MnP-type NiSi (Pnma) / DFT-LDA / DOS near EF (about ±0.2 eV) 0.255 states/eV per atom
As1 Cr1 Ni1 (P6̄2m, hexagonal), +2.25% [112̄0]/[11̄00] shear strain / DFT (PBEsol) / DOS near EF (about ±0.2 eV) 0.555 states/eV per atom / spin polarization near the Fermi level 48.13 % / maximum spin magnetic moment on a single atom 2.753 μ_B / strain energy Es 1.180 meV per atom / stress in shear 1.369 GPa; vs measured: unstrained As1 Cr1 Ni1 (P-62m): ordered moment 1.25 μB (powder, for Cr, neutron diffraction)
Al1 Sb1 Ta6 (Pm3̄, cubic) / DFT (PBE) / DOS near EF (about ±0.2 eV) 1.169 states/eV per atom
Se4 Sn1 Zr1, free-standing 2D crystal / RPBE+SOC / DOS near EF (about ±0.2 eV) 0.192 states/eV per atom
Pd1 Pt1 Se2 (R3m, rhombohedral), fixed PdPtTe₂ cell / DFT (PBEsol) / DOS near EF (about ±0.2 eV) 0.639 states/eV per atom / average electron speed at the Fermi level 5.064 10⁵ m/s
CoNiGeSi (P21), +2% biaxial strain in the (001) plane / DFT (PBEsol) / DOS near EF (about ±0.2 eV) 0.468 states/eV per atom / strain energy Es 7.650 meV per atom / average of the two in-plane principal stresses (tension taken as positive) 5.259 GPa
hcp Ni (P63/mmc) / DFT (PBE) / DOS near EF (about ±0.2 eV) 2.088 states/eV per atom / average electron speed at the Fermi level 1.907 10⁵ m/s / spin polarization near the Fermi level -83.39 % / maximum spin magnetic moment on a single atom 0.620 μ_B; vs measured: Ni (Fm-3m): ordered moment 0.6 μB (for Ni, reduced to saturation at 0 K)
N2 O1 Sn2 Ti1 (I4/mmm, tetragonal) / vdW-DF2 / DOS near EF (about ±0.2 eV) 0.342 states/eV per atom
Cr3 N4 Nb1 (P4/mmm, tetragonal) / r2SCAN+rVV10 / DOS near EF (about ±0.2 eV) 0.243 states/eV per atom / spin polarization near the Fermi level -2.79 % / maximum spin magnetic moment on a single atom 2.867 μ_B
Mo2Co2Ni (I4/mmm), +2.25% biaxial strain in the (110) plane / DFT (PBEsol) / DOS near EF (about ±0.2 eV) 1.153 states/eV per atom / spin polarization near the Fermi level -54.35 % / maximum spin magnetic moment on a single atom 1.136 μ_B / strain energy Es 5.810 meV per atom / average of the two in-plane principal stresses (tension taken as positive) 3.014 GPa
Pd1 Pt1 Si2 (Pmc2₁, orthorhombic), fixed PdNiSi₂ cell / SCAN / DOS near EF (about ±0.2 eV) 0.218 states/eV per atom
ytterbium (Yb) (Fm3̄m, cubic) / DFT (PBEsol) / DOS near EF (about ±0.2 eV) 2.629 states/eV per atom / average electron speed at the Fermi level 1.177 10⁵ m/s
Cd2 Zr1 (Fd3̄m, cubic) / r2SCAN meta-GGA / DOS near EF (about ±0.2 eV) 1.255 states/eV per atom
tin monocarbide (SnC) (Fm3̄m, cubic) / DFT (PBEsol) / DOS near EF (about ±0.2 eV) 0.424 states/eV per atom / average electron speed at the Fermi level 6.601 10⁵ m/s
C2 Nb1 Si1 (P6₃mc, hexagonal), fixed TiSiC₂ cell / r2SCAN meta-GGA / DOS near EF (about ±0.2 eV) 0.335 states/eV per atom
Pt1 Si5 W2 (P4/mmm, tetragonal) / PW91 / DOS near EF (about ±0.2 eV) 0.706 states/eV per atom
C1 Si1 V2 (R3̄m, rhombohedral), (0001)-plane biaxial strain: +0.75% / DFT (PBEsol) (remark: doubtful: the average over energy may be far from the value at the Fermi level itself, and can even change the other way) / DOS near EF (about ±0.2 eV) 0.990 states/eV per atom
Ba1 Bi2 Hg1 Sr1 (P3m1, trigonal) / LAK (remark: doubtful) / DOS near EF (about ±0.2 eV) 0.108 states/eV per atom
Hg1 Ru2 Si1 (P4/mmm, tetragonal), -2.4% strain applied along the [110] axis / LAK / DOS near EF (about ±0.2 eV) 0.957 states/eV per atom / average electron speed at the Fermi level 3.438 10⁵ m/s
L12 scandium trialuminide, fixed ScGa₃ cell / r2SCAN meta-GGA / DOS near EF (about ±0.2 eV) 0.285 states/eV per atom
Ti3SeS2 (Cm), +0.8% uniaxial strain along [100] / GFN1-xTB (tight binding) / DOS near EF (about ±0.2 eV) 2.014 states/eV per atom
WC-type hafnium monosulfide (P6̄m2, hexagonal) / DFT-LDA (remark: doubtful) / DOS near EF (about ±0.2 eV) 0.074 states/eV per atom
fcc aluminium, +2% [111] uniaxial strain, lateral dimensions fixed / DFT (PBEsol) / DOS near EF (about ±0.2 eV) 0.397 states/eV per atom / average electron speed at the Fermi level 15.10 10⁵ m/s / strain energy Es 1.936 meV per atom / axial stress under uniaxial loading (tensile positive) 2.458 GPa
metallic silver (Ag) (R3̄m, rhombohedral), +1.5% strain applied along the [11̄00] axis / SCC-DFTB (tight binding) / DOS near EF (about ±0.2 eV) 0.345 states/eV per atom / average electron speed at the Fermi level 11.20 10⁵ m/s / strain energy Es 0.857 meV per atom / axial stress under uniaxial loading (tensile positive) 0.736 GPa